Simulation summary

Q: What does r²SCAN give for the (010) facet of β-Ca2SiO4?
A: The surface energy is 1.00 J m-2.

Task: estimate the r2SCAN+U result for Ti2CrO5 in P-1.
Answer: shear modulus 93 GPa and Young modulus 242 GPa

Task: estimate the r2SCAN+U result for Ta2Ni2Mg2O9 in P-3c1.
Answer: theoretical density 6.97 g/cm^3 and energy relative to competing phases 20 meV/atom

Task: estimate the ensemble Monte Carlo (on r2SCAN's valleys corrected by HSE06, with an input set by hand) result for BeLiP in P4/nmm (bands: hse06, direction: fastest, kelvin: 300, field: 100, length: 50, screening: 0.0171) (remark: with an input chosen by hand).
Answer: peak electron drift velocity 1.668 10⁷ cm/s, electric field to reach 90% of the maximum electron drift velocity 27 kV/cm, electron peak-velocity field 42 kV/cm, (v_peak − v_d(2E_peak))/v_peak for electrons 23 %, electron v_d (100 kV/cm) 1.17 10⁷ cm/s and mean electron energy ⟨E⟩ (F = 100 kV/cm) 0.371 eV

Q: What does Boltzmann equation in r2SCAN+rVV10 give for AgSb4Te7 in P-3m1 (remark: without scattering by electrons; metallic, and in good metals electrons carry most of the heat; the lattice part leaves out scattering by electrons, so may be too high)?
A: The average lattice thermal conductivity at 300 K from the Boltzmann transport equation with r2SCAN is 1.25 W/(m K).

Task: estimate the Eliashberg theory (on r2SCAN's linear response, with PBEsol's spin-orbit correction) result for InPbO2 in R-3m.
Answer: Sommerfeld coefficient γ (r2SCAN, SOC-corrected where applicable) 1.03 mJ/(mol K²), r2SCAN superconducting critical temperature from the anisotropic Eliashberg equations with any spin–orbit coupling (SOC) correction applied 0.0 K, λ 0.28, isotropic Migdal–Eliashberg critical temperature 0.0 K, r2SCAN λ⟨ω²⟩ with spin-orbit correction where applied 106 meV² and logarithmic average phonon frequency ω_log in r2SCAN, including any spin-orbit correction 7.1 meV

Q: What does r²SCAN give for Au7Pd2 in C2/m?
A: The ΔE_f is -0.09 eV per atom.

Q: What does r2SCAN+rVV10 with the gap of HSE06, with independent particles give for ZnCdSb2 in P2_12_12_1 (gap: HSE06)?
A: The thickness giving an optical density (OD) of 3 at a wavelength of 193 nm is 50 nm, the film RI at 193 nm is 0.89 and the extinction coefficient k of the film at 193 nm is 2.28.

Task: estimate the r2SCAN+rVV10, for the best-conducting or the mean polarisation result for CuBa in P6_3/mmc (wavelength: 633, thickness: 10).
Answer: lowest plasmon excitation energy (polarization-averaged or polarized along the best-conducting direction) 6.79 eV

Task: estimate the r2SCAN+rVV10 result for La4Mn3RuSi4 in P-4m2.
Answer: ΔE_f -0.65 eV per atom

Task: estimate the r²SCAN result for CaSO4 in P6222.
Answer: atomic volume 14.8 Å3/atom
As measured, it has a volume of 14.73 Å³/atom (diffraction).

Task: estimate the r²SCAN result for CsCl-type IrY (remark: the magnetic order is undecided).
Answer: maximum magnetic moment on an individual atom 0.22 μ_B, net magnetization 0.00 T, abs(P(E_F)) 0.00 % and magnetic energy difference ΔE = E_other − E_FM (lowest-energy other order) -3 meV per magnetic atom

Q: What does r²SCAN give for Nb2Ti2BaO6 in P4/mmm?
A: The ΔE_f is -2.88 eV per atom.

Q: What does r2SCAN+rVV10 give for ZrOTe in P4/nmm?
A: The atomic volume is 19.9 Å3/atom.

Q: What does HSE give for CrMnF5 in C2/c?
A: The maximum magnetic moment on an individual atom is 4.18 μ_B, the net magnetization is 0.00 T and the magnetic energy difference ΔE = E_other − E_FM (lowest-energy other order) is -2 meV per magnetic atom.

Task: estimate the r²SCAN result for the (210) facet of TcTiB2 in Pnma.
Answer: work function Φ 4.74 eV